Simulation summary

We ran WC on the (010) surface of ordered PtGe$_{0.5}$Si$_{0.5}$ in Pmc2$_{1}$ (18.1 Å thin film) (remark: doubtful: it includes the strain energy of another functional's geometry) and found that its surface formation energy is 1.90 J m-2.
We ran r²SCAN on the (11$\bar{2}$0) surface of ordered Sc$_{0.5}$Al$_{0.5}$N in P3m1 (10.0 Å thin film) (remark: doubtful: it includes the strain energy of another functional's geometry) and found that its surface formation energy is 1.50 J m-2.
We ran rev-vdW-DF2 on In substituting for Si in Y5Si3 in P63/mcm (1 in 12) and found that its D(E) averaged from about 0.4 eV below to about 0.4 eV above E$_{F}$ is 0.691 states/eV per atom.
When a (11-20)-oriented F4KLu surface in R-3m (7.8-Å-thick slab) is calculated with revPBE (remark: doubtful: it includes the strain energy of another functional's geometry), the surface formation energy is 0.15 J m-2.
We ran GGA-PBE on the (001) surface of ordered Sn$_{0.5}$Si$_{0.5}$ in Pmma (H-capped slab of thickness 12.2 Å) and found that its surface energy referenced to the bulk and molecular H$_{2}$ is 0.837 J m-2.
When SnGeBi2Sb2Te8 in C2/m is calculated with PET-MAD-S 1.6 (machine-learned potential), the bulk modulus B is 43 GPa.
Experiment gives LaS (Fm-3m) a volume of 25.08 Å³/atom (diffraction). We ran GGA-PBEsol on rock-salt LaS in Fm-3m and found that its atomic volume is 24.4 Å³/atom.
When the (100) surface of La$_{2}$PtAlSi$_{2}$ in Imm2 (6.4 Å thin film) is calculated with GGA-PBE, the work function Φ is 3.70 eV.
When the (100) surface of BaMgGe in P4/nmm (4.6 Å film) is calculated with MACE-MPA-0 (machine-learned potential), the surface formation energy is 0.51 J m-2.
We ran PBE+D3(BJ) on Sb substituting for S (next to 3 Ga) in InGaS2 in R3m (7.14% Sb) and found that its cell length a is 3.777 Å, its unit-cell parameter c is 23.38 Å, its average nearest-neighbor distance at the 3-coordinate dopant site is 2.624 Å and its volumetric strain based on volume per atom is 1.812 %.
When ZrSnS$_{4}$ in P2/m is calculated with PBE+D3(BJ), the frequency of the lowest Γ-point optical mode (negative values denote imaginary frequencies) is 40.52 cm-1.
In experiments on unstrained CsBr (Pm-3m), the band gap is 7.18 eV. When CsBr (cesium bromide) in I4/mmm (biaxially strained by -1.5% in the (001) plane) is calculated with HSE, the theoretical largest eigenvalue gap in the neighborhood of the Fermi level is 5.452 eV and the theoretical occupied-unoccupied gap is 5.452 eV.
We ran r²SCAN on the (001) surface of CuZn$_{2}$As$_{2}$O$_{8}$ in P$\bar{1}$ (12.6 Å thin film) and found that its magnetic moment is 0.08 μ_B/atom.
We ran GGA-PBE on Cr3S4-type FeTi$_{2}$S$_{4}$ and found that its D(E) averaged from about 0.2 eV below to about 0.2 eV above E$_{F}$ is 0.640 states/eV per atom, its spin polarization P close to the Fermi level is -64.94 % and its maximum site-projected spin moment is 2.440 Bohr magnetons.
When ZnTe (F-43m) is measured, the volume is 28.08 Å³/atom (diffraction). We ran PBE+U+D3(BJ) on ZnTe in F-43m and found that its atomic volume is 28.3 Å³/atom.
When a two-dimensional (2D) nanosheet of TaWS$_{2}$Se$_{2}$ in Cm (thickness 1 layer) is calculated with PBE+D3(BJ), the work function Φ is 5.55 eV.
We ran r²SCAN on Ir$_{5}$CoAl$_{6}$ in Cmmm and found that its magnetic moment is 0.06 μ_B/atom.
We ran rev-vdW-DF2 on a two-dimensional (2D) nanosheet of CdPb$_{3}$O$_{4}$ in P4mm (2 layers thick) (remark: doubtful) and found that its VBM depth below vacuum is 4.20 eV.
When the (100) surface of Co$_{3}$Pd in Imm2 (3.9 Å thin film) is calculated with LDA, the work function Φ is 4.56 eV.
We ran r²SCAN on LiCo$_{2}$O$_{4}$ in P2/m and found that its maximum site-projected spin moment is 0.527 Bohr magnetons.
When the (001) surface of CoNiGeSi in P2$_{1}$/m (11.7 Å thin film) is calculated with GGA-PBE, the D(E) averaged from about 0.2 eV below to about 0.2 eV above E$_{F}$ is 0.614 states/eV per atom.
When a two-dimensional (2D) nanosheet of ordered NiSe$_{0.5}$Te$_{0.5}$ in P4mm (3 layers thick) is calculated with LDA, the D(E) averaged from about 0.2 eV below to about 0.2 eV above E$_{F}$ is 0.959 states/eV per atom.
When the (100) surface of Pd2GaSb in Pmn21 (7.5 Å film) is calculated with GGA-PBEsol, the surface formation energy is 1.15 J m-2.
We ran r²SCAN+D3(BJ) on a two-dimensional (2D) nanosheet of ordered MoSe$_{1.25}$S$_{0.75}$ in Cm (thickness 1 layer) and found that its mean nearest-neighbor separation is 2.452 Å, its vertical height h between the lowest and highest atoms is 3.413 Å, its cell length a is 6.505 Å and its b is 11.26 Å.